Within HSE06, monoclinic LuScCF2 [C2/m] is found to have a density of 6.751 g/cm³, a mean distance to the nearest neighbour of 2.250 Å, a lattice constant a of 14.38 Å, a lattice constant b of 3.412 Å, a lattice constant c of 5.911 Å and a β of the conventional cell of 113.7 °.

Within r²SCAN, triclinic Zn2SnSiAs4 [P1] is found to have a density of 5.107 g/cm³, a mean distance to the nearest neighbour of 2.401 Å, a lattice constant a of 6.993 Å, a lattice constant b of 6.998 Å, a lattice constant c of 8.123 Å and a mean distance from Sn to its 4 nearest neighbours of 2.634 Å.

Cu21SiGe2 [Immm] was studied in r²SCAN, where its density equals 8.882 g/cm³, its mean distance to the nearest neighbour equals 2.531 Å, its lattice constant a equals 5.099 Å, its lattice constant b equals 7.228 Å, its lattice constant c equals 15.29 Å and its mean distance from Si to its 12 nearest neighbours equals 2.524 Å.

Within r²SCAN, tetragonal V2Cu5Ni [P-4m2] is found to have a density of 8.428 g/cm³, a mean distance to the nearest neighbour of 2.461 Å, a lattice constant a of 4.051 Å, a lattice constant c of 5.742 Å, a mean distance from Ni to its 12 nearest neighbours of 2.600 Å and a mean distance from Cu to its 12 nearest neighbours of 2.611 Å.

Within r²SCAN, tetragonal V2WPd12 [I4/m] is found to have a density of 11.83 g/cm³, a mean distance to the nearest neighbour of 2.703 Å, a lattice constant a of 6.207 Å, a lattice constant c of 11.38 Å, a mean distance from V to its 12 nearest neighbours of 2.732 Å and a mean distance from W to its 12 nearest neighbours of 2.736 Å.

monoclinic Mn3FeCo10 [Pm] was studied in PBEsol, where its density equals 9.314 g/cm³, its mean distance to the nearest neighbour equals 2.422 Å, its lattice constant a equals 4.231 Å, its lattice constant b equals 2.442 Å, its lattice constant c equals 14.05 Å and its β of the conventional cell equals 95.78 °.

Within r²SCAN, HfVW2O10 [Cm] is found to have a density of 6.736 g/cm³, a mean distance to the nearest neighbour of 1.857 Å, a lattice constant a of 7.700 Å, a lattice constant b of 7.578 Å, a lattice constant c of 6.619 Å and a β of the conventional cell of 104.8 °.

monoclinic Ti12FeCo3 [C2/m] was studied in r²SCAN, where its density equals 5.654 g/cm³, its mean distance to the nearest neighbour equals 2.535 Å, its lattice constant a equals 10.17 Å, its lattice constant b equals 8.834 Å, its lattice constant c equals 5.347 Å and its β of the conventional cell equals 99.40 °.

Within PBEsol, vacancy-ordered double perovskite Cs2SnBr6 [Fm-3m] is found to have a density of 4.547 g/cm³, a mean distance to the nearest neighbour of 2.890 Å, a lattice constant a of 10.81 Å and a mean distance from Cs to its 12 nearest neighbours of 3.822 Å. As measured, it has a = 10.826 Å (cubic vacancy-ordered perovskite, powder XRD).

monoclinic PtSiS3 [C2/m] was studied in r2SCAN+rVV10, where its density equals 5.087 g/cm³, its mean distance to the nearest neighbour equals 2.182 Å, its lattice constant a equals 14.08 Å, its lattice constant b equals 3.434 Å, its lattice constant c equals 9.147 Å and its β of the conventional cell equals 109.5 °.

orthorhombic Ni2Pd2Cu [Cmcm] was studied in PBEsol, where its density equals 10.57 g/cm³, its mean distance to the nearest neighbour equals 2.571 Å, its lattice constant a equals 3.682 Å, its lattice constant b equals 18.47 Å, its lattice constant c equals 3.638 Å and its mean distance from Pd to its 12 nearest neighbours equals 2.601 Å.

rhombohedral Hf4TeSe3H4I4 [R3m] was studied in HSE06+D3, where its density equals 7.851 g/cm³, its mean distance to the nearest neighbour equals 2.451 Å, its lattice constant a equals 7.309 Å, its lattice constant c equals 21.81 Å, its mean distance from Te to its 6 nearest neighbours equals 2.880 Å and its mean distance from Se to its 6 nearest neighbours equals 2.718 Å.

Within HSE06, orthorhombic BaInAgSSe2 [Cmcm] is found to have a density of 6.010 g/cm³, a mean distance to the nearest neighbour of 2.710 Å, a lattice constant a of 4.161 Å, a lattice constant b of 13.60 Å, a lattice constant c of 10.74 Å and a mean distance from In to its 6 nearest neighbours of 2.821 Å.

Ru2Co4PtGeSi4 [I4mm] was studied in PBEsol, where its density equals 9.637 g/cm³, its mean distance to the nearest neighbour equals 2.411 Å, its lattice constant a equals 3.947 Å, its lattice constant c equals 18.09 Å, its mean distance from Ge to its 14 nearest neighbours equals 2.797 Å and its mean distance from Pt to its 14 nearest neighbours equals 2.790 Å.

tetragonal Mg2Y4MnCrB2 [I4/mmm] was studied in r²SCAN, where its density equals 3.987 g/cm³, its mean distance to the nearest neighbour equals 2.519 Å, its lattice constant a equals 7.352 Å, its lattice constant c equals 8.210 Å, its mean distance from Cr to its 2 nearest neighbours equals 2.072 Å and its mean distance from Mn to its 2 nearest neighbours equals 2.033 Å.

orthorhombic Fe2Ru3CoAl6 [Amm2] was studied in r²SCAN, where its density equals 6.932 g/cm³, its mean distance to the nearest neighbour equals 2.501 Å, its lattice constant a equals 5.878 Å, its lattice constant b equals 4.152 Å, its lattice constant c equals 12.48 Å and its mean distance from Fe to its 8 nearest neighbours equals 2.557 Å.

BaSr2Pd2Cd2 [C2/c] was studied in r²SCAN, where its density equals 5.889 g/cm³, its mean distance to the nearest neighbour equals 3.004 Å, its lattice constant a equals 6.382 Å, its lattice constant b equals 20.84 Å, its lattice constant c equals 6.362 Å and its β of the conventional cell equals 90.87 °.

Within r²SCAN, monoclinic Pd2Co2Ni2Si2Ge [Pm] (remark: doubtful: a missing or small moment may come from starting with too little spin, or none) is found to have a density of 8.704 g/cm³, a mean distance to the nearest neighbour of 2.316 Å, a lattice constant a of 5.940 Å, a lattice constant b of 3.518 Å and a lattice constant c of 5.963 Å.

trigonal Zr2TiSe6 [P-31m] was studied in HSE06+D3, where its density equals 5.257 g/cm³, its mean distance to the nearest neighbour equals 2.591 Å, its lattice constant a equals 6.405 Å, its lattice constant c equals 6.262 Å and its mean distance from Zr to its 6 nearest neighbours equals 2.671 Å.

Within r2SCAN+D3(BJ), monoclinic Y2STeSe [Cm] is found to have a density of 4.713 g/cm³, a mean distance to the nearest neighbour of 2.780 Å, a lattice constant a of 7.225 Å, a lattice constant b of 12.51 Å, a lattice constant c of 10.04 Å and a β of the conventional cell of 104.0 °.

Within r²SCAN, orthorhombic Sc4ZrTi6Mn5P8 [Cmm2] (remark: doubtful) is found to have a density of 4.882 g/cm³, a mean distance to the nearest neighbour of 2.582 Å, a lattice constant a of 7.276 Å, a lattice constant b of 7.330 Å, a lattice constant c of 13.79 Å and a mean distance from Zr to its 5 nearest neighbours of 2.665 Å.

Within r²SCAN, Sc4Ag2ZnCd [C2/m] is found to have a density of 5.919 g/cm³, a mean distance to the nearest neighbour of 2.943 Å, a lattice constant a of 9.684 Å, a lattice constant b of 6.882 Å, a lattice constant c of 10.80 Å and a β of the conventional cell of 116.6 °.

Within PBEsol, orthorhombic MnCoCuNi [Pmmm] is found to have a density of 8.967 g/cm³, a mean distance to the nearest neighbour of 2.451 Å, a mean distance from Co to its 12 nearest neighbours of 2.493 Å and a mean distance from Cu to its 12 nearest neighbours of 2.493 Å.

Within r²SCAN, Ag4C4N4Te3S [Pm] is found to have a density of 4.016 g/cm³, a mean distance to the nearest neighbour of 1.623 Å, a lattice constant a of 7.508 Å, a lattice constant b of 4.575 Å, a lattice constant c of 11.44 Å and a β of the conventional cell of 91.24 °.